Calculations on half-Heusler ScNiSb [F-43m, No. 216] with DFT-LDA yield a computed energy gap of 0.3 eV. In experiments on it, the band gap is 0.38 eV (Arrhenius fit of resistivity). With MACE-MPA-0 (machine-learned potential), we obtain for cubic FeIrNi2 [Fm-3m, No. 225] an E_form of 0.1 eV per atom. With DFT-LDA, we obtain for orthorhombic ZrAlB4 [Pmmm, No. 47] an E_form of -0.5 eV per atom. With GGA-PBEsol, we obtain for GaBO2Se [Ima2] a mass per unit volume of 4.433 g/cm^3, an average nearest-neighbor distance of 1.715 angstrom, an a of 4.866 angstrom, a lattice parameter b of 9.331 angstrom, a c of 6.320 angstrom and a ⟨d⟩ from the Se site to its 2 NNs of 2.449 angstrom. Calculations on Ge3Si7 [Cm] (-1% biaxial strain in the (100) plane) with DFT-LDA yield a directionally averaged hole effective mass (harmonic mean) of 0.172 m_0. Calculations on L21 AuAgZn2 with GGA-PBE yield a mean atomic volume of 16 Å³ per atom. When it is measured, the volume is 15.60 Å³/atom (diffraction). With GGA-PBEsol, we obtain for cubic perovskite RbGeI3 a G_Hill of 11.87 GPa, a Young's modulus E in the Hill approximation of 30.01 GPa, a single-crystal elastic constant C11 of 50.19 GPa, a single-crystal elastic constant C12 of 6.79 GPa and a single-crystal elastic constant C44 of 7.73 GPa. Calculations on cubic LaTiO3 with LDA+U yield a mean atomic volume of 12 Å³ per atom. Experimentally, LaTiO3 (Pm-3m) has a volume of 12.05 Å³/atom (diffraction). With GGA-PBE, we obtain for monoclinic MgCdZn2O4 [Pm, No. 6] (under uniaxial strain of +2.4% in the [010] direction) a computed smallest direct gap of 0.766 eV. With MACE-MPA-0+D3(BJ) (machine-learned potential), we obtain for rutile SnO2 (biaxially strained by +2% in the (001) plane) a strain energy E_s of 8.218 meV atom⁻¹ and an average in-plane stress (tensile positive) of 5.204 GPa. With GGA-PBEsol, we obtain for β-PtZr a mean atomic volume of 18 Å³ per atom. In experiments on PtZr (Pm-3m), the volume is 18.13 Å³/atom (diffraction). With PET-OMat-S (machine-learned potential), we obtain for enargite-type Cu3PS4 a mean atomic volume of 17 Å³ per atom. Experiment gives Cu3PS4 (Pmn21) a volume of 17.52 Å³/atom (diffraction). Calculations on SnZrO3 [R3m] (-1% biaxial strain in the (0001) plane) with r2SCAN meta-GGA yield a strain energy E_s of 2.644 meV atom⁻¹ and an average in-plane stress (tensile positive) of -2.884 GPa. Calculations on vacancy-ordered double perovskite Cs2SnI6 (ε_biax = +1% in the (110) plane, all other strains zero) with GGA-PBE (remark: without LO-TO splitting) yield an ω_max(Γ) of 150 1/cm. Calculations on monoclinic Pd3Ru2NiSi3 [Pm, No. 6] with SevenNet-l3i5 (machine-learned potential) yield a lowest ω_opt(Γ) (< 0 if imaginary) of 71.17 1/cm. Calculations on orthorhombic HfZr2TiS8 [Amm2, No. 38] with GGA-PBE yield an E_form of -1.4 eV per atom. With GGA-PBEsol, we obtain for trigonal Hf3W3Zr2C4 [P3m1, No. 156] (biaxially strained by +2.4% in the (0001) plane) an a of 3.219 angstrom, a c of 20.05 angstrom, a mass per unit volume of 12.16 g/cm^3, an average nearest-neighbor distance of 2.358 angstrom, a min. Hf–1NN distance of 2.217 angstrom and a largest Hf–ligand distance in the first coordination shell of 2.258 angstrom. With HSE06@PBE, we obtain for SnSiO4 [P21] (on the lattice of GeSiO4) a computed smallest direct gap of 4.321 eV. Calculations on InCrV2O8 [C2/m] (-3% biaxial strain in the (001) plane, other dimensions held) with PET-OMat-S (machine-learned potential) yield a strain energy E_s of 17.00 meV atom⁻¹ and an average in-plane stress (tensile positive) of -7.117 GPa. Calculations on cubic SnS2 [Fd-3m, No. 227] (biaxially strained by +0.5% in the (001) plane) with GGA-PBE yield a mean atomic volume of 25 Å³ per atom. With PET-OMat-S (machine-learned potential), we obtain for hexagonal Mn2SbCd [P-6m2, No. 187] (remark: without LO-TO splitting) an ω_max(Γ) of 200 1/cm. With GGA-PBEsol, we obtain for HgNiO2 [R-3m] an E_form of -0.6 eV per atom. Calculations on orthorhombic Ba2ZrTiO6 [Pmm2, No. 25] (at 6 gigapascals) with rigid-ion Morse (force field) (remark: doubtful) yield a mean atomic volume of 13 Å³ per atom. With PBE+U, we obtain for Zr3TiS8 [Pmm2] a mean atomic volume of 20 Å³ per atom. With GGA-PBEsol, we obtain for trigonal Hg2Sb2Te5 [P3m1, No. 156] (ordered P3m1 structure with 43% unlike-atom pairs) a mean atomic volume of 29 Å³ per atom. Calculations on tetragonal MgGa2GeN4 [I-4, No. 82] (biaxially strained by +0.75% in the (001) plane) with HSE06@PBE yield a computed energy gap of 3.2 eV. With MACE-MPA-0 (machine-learned potential), we obtain for monoclinic LuInO3 [C2/m, No. 12] an E_form of -2.7 eV per atom. With PET-OMat-S (machine-learned potential), we obtain for tetragonal ZrV4N5 [I4/mmm, No. 139] a mean atomic volume of 10 Å³ per atom. Calculations on rhombohedral ZrMoCN [R3m, No. 160] with RPBE yield a DOS near E_F (about ±0.2 eV) of 0.390 states/eV per atom and a mean Fermi speed of 4.792 10⁵ m/s. With GGA-PBE, we obtain for trigonal La2S2Te [P-3m1, No. 164] a directionally averaged hole effective mass (harmonic mean) of 0.533 m_0. With GGA-PBEsol, we obtain for rutile HfO2 [P42/mnm] (+1% uniaxial strain along [110]) an a of 4.836 angstrom, a c of 3.188 angstrom, a mass per unit volume of 9.376 g/cm^3, an average nearest-neighbor distance of 2.078 angstrom, a min. Hf–1NN distance of 2.074 angstrom and a largest Hf–ligand distance in the first coordination shell of 2.094 angstrom. Experiment gives unstrained HfO2 (phase not stated) a density of 10.108 g/cm³ (X-ray diffraction). With GGA-PBEsol, we obtain for tetragonal Li2SrGa2 [I4/mmm, No. 139] (ε_biax = +3% in the (001) plane, all other strains zero) an average nearest-neighbor distance of 2.730 angstrom and a largest Ga–ligand distance in the first coordination shell of 2.708 angstrom.